Calculated properties

At the r2SCAN meta-GGA level, orthorhombic Co2Mn3Y (space group No. 65) shows a max. atomic moment of 3.71 Bohr magnetons, a magnetization of 0.58 T, an absolute DOS spin polarization at E_F of 38 % and an E(lowest non-FM order) − E(FM) of -25.6 meV per magnetic atom.
At the r2SCAN meta-GGA level, trigonal CuLuTe2 (space group No. 156) shows a ΔE_f of -0.97 eV atom⁻¹.
According to r2SCAN meta-GGA, cubic InMoHf2 (space group No. 225) has a modulus of rigidity of 43 GPa and a Young's modulus of 118 GPa.
According to r2SCAN meta-GGA, orthorhombic Sn2ZnNa (space group No. 20) has a density ρ of 5.18 g/cm^3, a signed distance to the hull of all other phases (positive above) of 61 meV/atom, an atomisation energy per atom of 2.37 eV atom⁻¹ and a N(E_F) of 0.36 per eV per atom.
According to GGA-PBE, orthorhombic Bi2Sn2PdLi (space group No. 22) has a magnetic moment of 0.00 μ_B/atom.
At the r2SCAN+rVV10 level, monoclinic CuFeO5As (space group No. 15) shows a max. atomic moment of 3.89 Bohr magnetons, a magnetization of 0.00 T and an E(lowest non-FM order) − E(FM) of -76 meV per magnetic atom.
At the r2SCAN meta-GGA level, monoclinic V5Ni2S10 (space group No. 12) shows a max. atomic moment of 1.54 Bohr magnetons, a magnetization of 0.21 T and an absolute DOS spin polarization at E_F of 100 %.
According to r2SCAN meta-GGA, triclinic Fe4PbS7 (space group No. 1) has a volume of 23.2 Å^3/atom.
At the r2SCAN+U+rVV10 level, trigonal W2Mn3Cl12 (space group No. 157) shows a magnetic moment of 0.29 μ_B/atom.
At the r2SCAN+rVV10 level, CsNaHg2S3 (space group Pmm2) shows a magnetic moment of 0.00 μ_B/atom.
At the r2SCAN+rVV10 level, rhombohedral Mg2NaPCl2 (space group No. 166) shows a ΔE_f of -1.58 eV atom⁻¹.
According to r2SCAN+U+rVV10, CrVI2Br2 (space group C2/c) has a density ρ of 4.85 g/cm^3 and a signed distance to the hull of all other phases (positive above) of 26 meV/atom.
According to the RPA on the volume (on PBEsol's orbitals), orthorhombic ordered FeSe0.5S1.5 (space group No. 31) has a RPA atomic volume of 14.34 Å^3/atom.
According to r2SCAN+rVV10, orthorhombic NaP (space group No. 19) has a magnetic moment of 0.00 μ_B/atom.
According to r2SCAN meta-GGA, AlHf2C MAX phase (space group No. 194) has a modulus of rigidity of 113.9 GPa and a Young's modulus of 271 GPa.
According to GGA-PBEsol, M-NbYO4 has a volume of 12.1 Å^3/atom. Experimentally, NbYO4 (C2/c) has a volume of 12.36 Å³/atom (diffraction).